Calculations on Cr2Br5 [C2/c] with DFT-r2SCAN yield a total magnetic moment per atom of 1.00 μB/atom. Calculations on Fe3Mn [P4/mmm] ((100) in-plane biaxial strain of +3%) with DFT-PBEsol yield a total magnetic moment per atom of 1.82 μB/atom. With DFT-PBEsol, we obtain for CrInO3 [R3c] a total magnetic moment per atom of 0.60 μB/atom. Calculations on Fe5CoPtMn [P4/mmm] with DFT-PBEsol (remark: doubtful) yield a total magnetic moment per atom of 1.21 μB/atom. With DFT-PBEsol, we obtain for Cr5I4P4 [P3m1] ((0001) in-plane biaxial strain of +1%) a total magnetic moment per atom of 0.97 μB/atom. With DFT-PBE, we obtain for As4P4Sc11V [P4/m] a total magnetic moment per atom of 0.09 μB/atom. Calculations on L10 GaMn [P4/mmm] (alternating spin-up and spin-down (001) planes) with DFT-PBEsol yield a total magnetic moment per atom of 0.00 μB/atom. Calculations on Heusler MnCo2Ga [Fm-3m] with DFT-PBE yield a total magnetic moment per atom of 1.03 μB/atom. Measurements on it find a saturation moment per atom of 1.012 μB (L21 full Heusler (Cu2MnAl type), magnetometry). With DFT-PBE, we obtain for Co3Ru [R-3m] ((0001) in-plane biaxial strain of -2%) a total magnetic moment per atom of 1.02 μB/atom. With DFT (LDA), we obtain for S3SeSnV [P3m1] a total magnetic moment per atom of 0.17 μB/atom. Calculations on FePt3Ti2 [R-3m] with DFT-PBEsol (remark: doubtful) yield a total magnetic moment per atom of 0.25 μB/atom. Calculations on Heusler Co2MnSi [Fm-3m] (+6.75% shear strain between [110] and [001]) with DFT-PBEsol yield a total magnetic moment per atom of 1.25 μB/atom. In the lab, unstrained Co2MnSi (L2_1 Heusler, Fm-3m) shows a saturation moment per atom of 1.25 μB.